Calculated properties

monoclinic Mg2Cd2SSe3 (Cm) by PBEsol+D3(BJ) (remark: doubtful: it includes the strain energy of another functional's geometry) => ΔHf -0.88 eV per atom
tetragonal MgZnPb2Bi4 (P4/mmm), 2/2 superlattice by MS-B86bl (remark: doubtful: it includes the strain energy of another functional's geometry) => ΔHf 0.06 eV per atom
Mg2YLuAu4Zn4 (P2/c), 2 + 2 superlattice by vdW-DF-cx (remark: doubtful: it includes the strain energy of another functional's geometry) => ΔHf -0.55 eV per atom
6R-TaS2 (R3m) by rVV10 => ΔHf -1.14 eV per atom [lab value: TaS2 (P63/mmc): formation enthalpy = -354 kJ/mol (powder, Kubaschewski's thermochemical tables)]
cubic HfTaCr4 (F-43m) by HSE06 => ΔHf 0.62 eV per atom
LaGaTe2 (Pmn21) by PBEsol => ΔHf -1.10 eV per atom
inverse Heusler Fe2CoGe by PBEsol => ΔHf -0.21 eV per atom
hexagonal HfTiS4 (P-6m2), 1/1 superlattice by r²SCAN+D3(BJ) => ΔHf -1.51 eV per atom
YNi2Sb (P63/mmc) by PET-OMat-S (machine-learned potential) => ΔHf -0.59 eV per atom
monoclinic Mg3ZnSe2S2 (Pm), 2/2 superlattice by PBEsol => ΔHf -1.15 eV per atom
tetragonal MgZnSi (P4_2/mmc), 1/1 superlattice by PET-OMat-S (machine-learned potential) => ΔHf 0.00 eV per atom
LaCuAu2 (Cmcm) by r²SCAN+SOC (remark: doubtful: it includes the strain energy of another functional's geometry) => ΔHf -0.56 eV per atom
TiNbAl2 (P4/mmm), 1 + 1 superlattice by BLYP => ΔHf -0.36 eV per atom
FePtAuCu (I-4m2) by PBEsol => ΔHf -0.04 eV per atom
damiaoite (PtIn2) by BLYP (remark: doubtful: it includes the strain energy of another functional's geometry) => ΔHf -0.38 eV per atom
Ga3P2As (I-4m2) by MS2 (remark: doubtful: it includes the strain energy of another functional's geometry) => ΔHf -0.38 eV per atom
monoclinic Ti2CdAu (P2_1/m), 4/4 superlattice by BLYP (remark: doubtful: it includes the strain energy of another functional's geometry) => ΔHf -0.18 eV per atom
monoclinic ZrTiGe2O8 (P2/c), 2/2 superlattice by PBEsol => ΔHf -2.48 eV per atom
CoAgPtNiAl4 (Pmm2), 2 + 2 superlattice by MACE-MPA-0 (machine-learned potential) => ΔHf -0.56 eV per atom
hexagonal Mg2PdAl (P6_3/mmc) by MACE-MPA-0 (machine-learned potential) => ΔHf -0.49 eV per atom
NbS2 (R3m) by HSE06+D3(BJ) => ΔHf -1.25 eV per atom [lab value: NbS2 (phase not stated): formation enthalpy = -356 kJ/mol (298.15 K)]
orthorhombic Ti2Fe3Pt3 (Pmmm) by MACE-MPA-0 (machine-learned potential) => ΔHf -0.56 eV per atom
D022 niobium trialuminide (I4/mmm) by PBEsol => ΔHf -0.43 eV per atom
anti-CdI2-type tantalum hemicarbide by r²SCAN+SOC => ΔHf -0.74 eV per atom [lab value: formation enthalpy = -213.4 kJ/mol, or -0.7372 eV/atom (hexagonal, 298 K)]